First-principles data

crystal & symmetry & system & measured & method & remark & result \\
\hline
TiCo6SiGe5 & #183 & external pressure of 15 GPa & - & DFT (PBEsol) & - & change in volume -6.282 % \\
Cd3S2Te & #156 & biaxial ε∥ = -2%, (0001) plane & - & HSE06 hybrid DFT & - & calculated band gap 0.44 eV \\
Sr3HfSn2O9 & P4/mmm & - & - & SevenNet-0 (machine-learned potential) & without LO-TO splitting & top optical phonon 746 cm-1 \\
BiSbTe3 & C2/m & - & - & PBE+D3(BJ) & - & volume 31.6 Å³/atom \\
ZnSi2O5 & #63 & - & - & SevenNet-l3i5 (machine-learned potential) & - & shear modulus (Hill average) 73.18 GPa; Young's modulus (Hill average) 191.8 GPa; Poisson's ratio (Hill average) 0.310; longitudinal speed of sound in a polycrystal 7.928 km/s; transverse speed of sound in a polycrystal 4.159 km/s; elastic Debye temperature 645.2 K \\
ordered Hg0.25Zn0.75Se0.5Te0.5 & #156 & biaxial ε∥ = -1.5%, (0001) plane & - & PBEsol+D3(BJ) & - & energy relative to the unstrained cell 3.321 meV/atom; mean in-plane stress, positive in tension -1.385 GPa \\
boron nitride (BN) & - & nanosheet, in-plane strain: +2%, biaxial & - & DFT (PBEsol) & - & electron affinity 1.48 eV \\
C & Fd-3m & - & - & PET-OMat-S (machine-learned potential) & doubtful: it includes the strain energy of another functional's geometry & energy relative to the P63/mmc structure 94.76 meV/atom \\
LuTaO4 & I41/amd & - & - & DFT (PBEsol) & - & hole mass (harmonic mean over directions) 1.892 m_e; shear modulus (Hill average) 28.18 GPa; Young's modulus (Hill average) 79.54 GPa; elastic constant C11 257.1 GPa; elastic constant C12 96.44 GPa \\
Sn2TiGeS4Se4 & C2 & - & - & PET-OMat-S+D3(BJ) (machine-learned potential) & doubtful: it relaxed to a cell whose proportions differ from the given one's by over 8% & volume 26.4 Å³/atom \\
ordered MgGe0.5Si0.5O3 & #146 & +1% (0001) biaxial strain, out-of-plane dimension fixed & - & DFT (PBE) & - & hole mass (harmonic mean over directions) 2.374 m_e \\
Sb2SeTe2 & - & sheet, +2% biaxial strain in its plane & - & HSE06@PBE & - & calculated smallest direct gap 1.206 eV \\
PtMoSe3Te & - & sheet & - & HSE06@PBE & doubtful & ionization energy 5.63 eV \\
Mn2Ni2N & Cmmm & - & - & optB88-vdW & - & density of states within about 0.2 eV of the Fermi level 0.741 states/eV per atom; spin polarisation near the Fermi level -26.28 %; largest spin moment on one atom 2.661 μB \\
Ni3Fe & Pmmn & - & - & DFT (PBE) & - & lattice constant a 4.058 Å; lattice constant b 5.026 Å; lattice constant c 4.350 Å; density 8.681 g/cm³; mean distance to the nearest neighbour 2.488 Å; shortest distance from Ni to its first shell of neighbours 2.485 Å \\
Zr2NiAuIn & Cmmm & - & - & AM05 & - & volume 18.4 Å³/atom \\
Mg3Zn5Te8 & Pmm2 & Pmm2 order with 54% unlike pairs & - & DFT (PBE) & - & hole mass (harmonic mean over directions) 0.264 m_e \\
CoNiAl3 & R3m & -1% biaxial strain in the (0001) plane & - & PET-OMat-S (machine-learned potential) & - & energy relative to the unstrained cell 1.740 meV/atom; mean in-plane stress, positive in tension -2.032 GPa \\
Cs4CrPtF12 & R-3m & - & - & DFT (PBEsol) & doubtful: it includes the strain energy of another functional's geometry & energy of formation -2.49 eV/atom \\
WMo2C3 & P-6m2 & -1% uniaxial strain along [1-100] & - & r2SCAN meta-GGA & - & mean transverse strain 0.216 % \\
cubic PbZrO3 & Pm-3m & - & - & revTPSS & doubtful & hole mass (harmonic mean over directions) 0.453 m_e \\
manganese(II) iodide (MnI2) & - & nanosheet, uniaxial strain of +2% parallel to the shortest primitive vector & - & MS2 & - & net moment 0.00 μB/atom \\
Ga4NiPdLa2 & #38 & -1% [010] uniaxial strain & - & DFT (PBEsol) & - & volume 19.8 Å³/atom \\
GeSb2O6 & #146 & - & - & SevenNet-l3i5 (machine-learned potential) & - & elastic constant C44 29.80 GPa; Poisson's ratio (Hill average) 0.298; longitudinal speed of sound in a polycrystal 4.323 km/s; transverse speed of sound in a polycrystal 2.317 km/s; elastic Debye temperature 320.4 K \\
TaCuS3 & #62 & biaxial ε∥ = +0.5%, (001) plane & TaCuS3 (Pnma): a = 9.49, b = 3.53, c = 11.82 Å (diffraction, on the paper's own axes) & r2SCAN meta-GGA & - & lattice constant a 9.600 Å; lattice constant b 3.531 Å; lattice constant c 11.82 Å; density 5.649 g/cm³; mean distance to the nearest neighbour 2.278 Å; shortest distance from S to its first shell of neighbours 2.270 Å \\
Al2Ga3InN6 & #8 & biaxial ε∥ = -1%, (001) plane & - & PET-OMAD-S (machine-learned potential) & - & energy relative to the unstrained cell 2.918 meV/atom; mean in-plane stress, positive in tension -4.031 GPa \\
SnOsS & #31 & - & - & DFT (PBEsol) & - & energy of formation -0.23 eV/atom \\
tantalum carbide (TaC) & #186 & - & TaC (Fm-3m): volume = 11.04 Å³/atom (diffraction) & DFT (PBE) & - & volume 14.1 Å³/atom \\
Ti2ZrPb3O9 & #6 & - & - & DFT-LDA & - & energy of formation -2.76 eV/atom \\
Sr4ReCrO8 & P4/mmm & - & - & r2SCAN meta-GGA & - & net moment 0.00 μB/atom \\
chalcopyrite cadmium tin arsenide & #122 & - & Young's modulus = 75 GPa & r2SCAN meta-GGA & - & shear modulus (Hill average) 25.75 GPa; Young's modulus (Hill average) 66.90 GPa; elastic constant C11 78.04 GPa; elastic constant C12 44.06 GPa; elastic constant C13 44.61 GPa; elastic constant C33 75.91 GPa \\
BiIn & P4/mmm & - & - & SCAN & - & calculated band gap 0.00 eV \\